When rhombohedral Th<sub>2</sub>Zn<sub>17</sub> (space group R-3m, No. 166) is calculated with DFT-r2SCAN, the formation enthalpy is -0.26 eV/atom. We ran r2SCAN+rVV10 on monoclinic K<sub>2</sub>TiSe<sub>2</sub>S (space group C2/c, No. 15) and found that its formation enthalpy is -1.49 eV/atom. We ran DFT-r2SCAN on LaPS (space group Pnma) and found that its formation enthalpy is -1.90 eV/atom. When cubic LiLaCd<sub>2</sub> (space group Fm-3m, No. 225) is calculated with DFT-r2SCAN, the formation enthalpy is -0.31 eV/atom. When tetragonal yttrium oxychloride (space group P4/nmm, No. 129) is calculated with DFT-HSE06, the formation enthalpy is -3.25 eV/atom. Experimentally, it has a formation enthalpy of -1005 kJ/mol (powder, 298 K, solution calorimetry in 4 N HCl). When PaRu2Ga (space group P4/mmm) is calculated with DFT-r2SCAN, the formation enthalpy is -0.64 eV/atom. We ran r2SCAN+rVV10 on InSCl (space group R3m) and found that its formation enthalpy is -1.07 eV/atom. We ran DFT-r2SCAN on orthorhombic LaTiNbO<sub>6</sub> (space group P2<sub>1</sub>2<sub>1</sub>2<sub>1</sub>, No. 19) and found that its formation enthalpy is -3.39 eV/atom. We ran vdW-DF-cx on trigonal LiNbTeO<sub>6</sub> (space group P3, No. 143) and found that its formation enthalpy is -1.84 eV/atom. When LaRu4Bi12 (space group Im-3) is calculated with DFT-r2SCAN, the formation enthalpy is -0.10 eV/atom. When rhombohedral FrLaO<sub>2</sub> (space group R-3m, No. 166) is calculated with DFT-HSE06, the formation enthalpy is -2.53 eV/atom. When orthorhombic YSCl (space group Pnma, No. 62) is calculated with r2SCAN+D4, the formation enthalpy is -2.56 eV/atom. We ran DFT-PBE on orthorhombic FeAs<sub>2</sub>P<sub>2</sub> (space group C222<sub>1</sub>, No. 20) and found that its formation enthalpy is -0.18 eV/atom. We ran DFT-r2SCAN on NiGeSi2P4 (space group I-42m) and found that its formation enthalpy is -0.24 eV/atom. When Rb2PtTe2 (space group Immm) is calculated with r2SCAN+rVV10, the formation enthalpy is -0.94 eV/atom. When orthorhombic TlCuThTe<sub>3</sub> (space group Cmcm, No. 63) is calculated with DFT-PBEsol, the formation enthalpy is -0.69 eV/atom. We ran DFT-r2SCAN on Cs2BaCeO4 (space group C2/m) and found that its formation enthalpy is -2.61 eV/atom. When IBr (space group Cmcm) is calculated with HSE06+D3, the formation enthalpy is -0.06 eV/atom. Measurements on IBr (Cmc21) find a formation enthalpy of -10.5 kJ/mol (298 K). We ran r2SCAN+rVV10 on tetragonal FrBaP (space group P4/nmm, No. 129) and found that its formation enthalpy is -0.85 eV/atom. When orthorhombic NaAlP<sub>2</sub>S<sub>6</sub> (space group Fdd2, No. 43) is calculated with DFT-r2SCAN, the formation enthalpy is -0.76 eV/atom. We ran DFT-r2SCAN on Lu3Pd3GeAs2 (space group P3m1) (no spin) and found that its formation enthalpy is -1.04 eV/atom. We ran DFT-r2SCAN on CaRhAsF (space group P4/nmm) and found that its formation enthalpy is -2.14 eV/atom. When tetragonal Zr<sub>2</sub>MoPd (space group P4/mmm, No. 123) is calculated with DFT-r2SCAN, the formation enthalpy is -0.41 eV/atom. We ran r2SCAN+rVV10 on NaHg2InO4 (space group C2/m) and found that its formation enthalpy is -1.16 eV/atom.